DFT results

formula, space group, case, method, remark, result, observed
Mo2S2SeTe, -, sheet, HSE06, doubtful, electron affinity (EA) 3.25 eV, -
(001) anatase IrO2 surface, -, film thickness 7.2 Å, PBEsol, -, E_vac − E_F 5.02 eV, -
vacancy-ordered double perovskite Cs2PtI6, -, -, PBEsol, -, volume per atom 39.9 Å^3/atom, volume = 40.73 Å³/atom (diffraction)
2H-WSe2, P63/mmc, "Nb substituting for W, 1 in 8", PBE+D3(BJ), -, cell parameter a 3.299 Å; c-axis lattice parameter 12.64 Å; avg. dopant–NN distance (6 neighbors) 2.562 Å; relative variation of the volume per atom 0.223 %, -
GeSiN2O, Cm, "neutral Si-on-Ge antisite, 30-atom cell, from the pure elements", revPBE+D3(BJ), doubtful: it includes the strain energy of another functional's geometry, E_form -2.65 eV, -
Ga2NP, P3m1, -, r²SCAN, -, heat of formation -0.29 eV per atom, -
Mo2SeS3, -, sheet, HSE06@PBE, -, electron affinity (EA) 3.59 eV, -
NbMoB4, Pmmm, "neutral Nb vacancy, 24-atom cell, from the pure elements", PBEsol, -, E_form 1.78 eV, -
(111) face-centered cubic Pd surface, -, film thickness 6.8 Å, PET-OMat-S (machine-learned potential), -, surface energy σ 1.28 J m⁻², "Pd (fcc, Fm-3m): mean surface energy = 2.1 J/m²"
4H-ZnS, P63mc, "In substituting for Zn (site 1 of 2), 1 in 16", PBEsol+D3, doubtful: it includes the strain energy of another functional's geometry, substitutional energy 1.78 eV, -
ilmenite-type ZnTiO3, -, "neutral oxygen interstitial, supercell size: 40 atoms", r²SCAN, -, largest displacement of a host atom 0.618 Å, -
(11-20) CdSnAs2 surface, R-3m, film thickness 4.0 Å, LDA, -, surface energy σ 0.61 J m⁻², -
ScGaN2, P3m1, -, PBEsol, -, volume per atom 12.8 Å^3/atom, -
WMoSe3Te, P3m1, "niobium incorporated on the tungsten sublattice, 1/4 substitution", PBE, doubtful: it includes the strain energy of another functional's geometry, substitutional energy -0.91 eV, -
Pb3Hf3N8, Imm2, "C substituting for N (site 4 of 4), 1 in 16", MACE-MPA-0 (machine-learned potential), -, substitutional energy 2.92 eV, -
(11-20) ZnSiN2 surface, P3m1, film thickness 4.6 Å, HSE06@PBE, -, computed E_gap 2.53 eV, -